Calculated properties

Rb₂HfF₆ (rubidium hafnium fluoride) (No. 164) by r2SCAN+rVV10 -> static dielectric constant κ 6.9
half-Heusler LiCdSb by r2SCAN+rVV10, harmonic -> highest lattice vibrational frequency from the r2SCAN meta-GGA 284 cm^-1, max. imag. phonon freq. (r2SCAN, listed as negative, 0 if none) 0 cm^-1, r2SCAN-calculated lowest optical vibrational frequency at Γ (minus sign for imaginary modes) 131 cm^-1, antimony phonon band centre ωav (r2SCAN) 110 cm^-1, RMS displacement of Sb along one axis at 0 K (r2SCAN) 0.0405 angstrom, mean force constant of Sb (r2SCAN) 104 N/m
KLiSe (potassium lithium selenide) (No. 129) by DFT (r2SCAN) -> slope of wavenumber versus pressure for the highest mode at the Brillouin zone centre 10.94 cm⁻¹ per GPa, mode Grüneisen parameter of the highest-frequency zone-center phonon 0.77, dω/dP of the highest Raman-active mode 16.17 cm⁻¹ per GPa, lowest mode Grüneisen parameter among Γ-point phonons above 50 cm⁻¹ 0.69, hydrostatic bulk modulus 26 GPa, highest Γ-point phonon frequency without LO–TO splitting 372 cm^-1
L10 CoPt by DFT (r2SCAN) -> maximum local moment m_max 2.20 Bohr magnetons, magnetisation μ0M 1.07 T, Fermi-level spin polarization magnitude 58 %, E(lowest non-FM order) − E(FM) 24 meV per magnetic atom; vs observed: ordered moment = 1.7 μB (for Co, on a powder), net moment = 1.2 μB/atom
double perovskite Ba₂LuNbO₆ by DFT (r2SCAN) -> average volume per atom 14.8 Å3/atom
Ba2ScSbO6 (Fm-3m) by DFT (r2SCAN) (remark: without LO-TO splitting) -> top zone-centre optical mode 748 cm^-1
Hf₂PdH₂ (hafnium palladium hydride) (No. 139) by PBEsol with the coupling to phonons -> linear specific heat coefficient 14.51 mJ/(mol K²)
scheelite ZrGeO₄ by hybrid DFT (HSE06) -> computed Eg^dir 5.93 eV
K₂PbO₃ (potassium lead oxide) (No. 36) by hybrid DFT (HSE06) -> E_form -1.18 eV atom⁻¹
Y₂SbO₂ (No. 139) by DFT (PBEsol) -> net spin moment 0.00 Bohr magnetons per atom
Tl2HgSiSe4 (I-42m) by r2SCAN, of the electrons alone -> optical anisotropy Δn 0.191, RI 2.940
SrPtAl3 (I4mm) by DFT (r2SCAN) -> bulk modulus B0 81 GPa